PdCrO2 delafossite: calculated and measured properties

Lattice constant c
- calculated, vdW-DF2: 18.65 Å
- calculated, PBE+U: 18.2 Å
- calculated, GGA-PBE: 18.33 Å
- calculated, SCAN: 18.12 Å
- calculated, r²SCAN: 18.17 Å
- calculated, r2SCANh: 18.06 Å
- calculated, LAK: 18.32 Å
- calculated, HSE06: 17.96 Å
- calculated, HSE06+D3: 17.92 Å
- calculated, LDA: 18.23 Å
- calculated, revTPSS: 18.32 Å
- calculated, optB88-vdW: 18.36 Å
- calculated, PBE0: 17.96 Å
- calculated, GGA-PBEsol: 18.23 Å
- expt.: 18.093 Å (delafossite, 300 K, hexagonal setting, synchrotron X-ray powder diffraction)
- expt.: 18.028 Å (11 K, synchrotron X-ray powder diffraction)

Resistivity at 300 K
- calculated, GGA-PBEsol: 6.9 μΩ cm
- expt.: 9 μΩ cm (delafossite, in the basal plane, 295 K, electrical transport)
- expt.: 8.2 μΩ cm (delafossite, paramagnetic, single crystal, in the basal plane, 295 K, transport on bar-shaped crystals)

Lattice constant a
- calculated, BEEF-vdW: 2.967 Å
- calculated, PBE+D3: 2.891 Å
- calculated, HSE06+D3: 2.901 Å
- calculated, r2SCAN+D4: 2.978 Å
- calculated, GGA-PBEsol: 2.858 Å
- calculated, r2SCAN0: 2.925 Å
- calculated, r2SCAN+D3: 2.903 Å
- calculated, HSE06: 2.937 Å
- calculated, PBE0: 2.937 Å
- calculated, LDA: 2.791 Å
- calculated, GGA-PBE: 2.928 Å
- calculated, r²SCAN: 2.917 Å
- calculated, rVV10: 2.943 Å
- calculated, BLYP: 2.985 Å
- expt.: 2.923 Å (delafossite, 300 K, hexagonal setting, synchrotron X-ray powder diffraction)

Band gap
- calculated, r²SCAN: 0.00 eV
- calculated, r2SCAN+U: 0.00 eV
- calculated, HSE06: 0.00 eV
- expt.: 0 eV (a metal, no gap)

Plasma energy
- calculated, r2SCAN, from the optical spectrum: 3.53 eV
- calculated, r2SCAN+U: 3.55 eV
- expt.: 4.34 eV (single crystal, in the basal plane, 295 K, spectroscopic ellipsometry)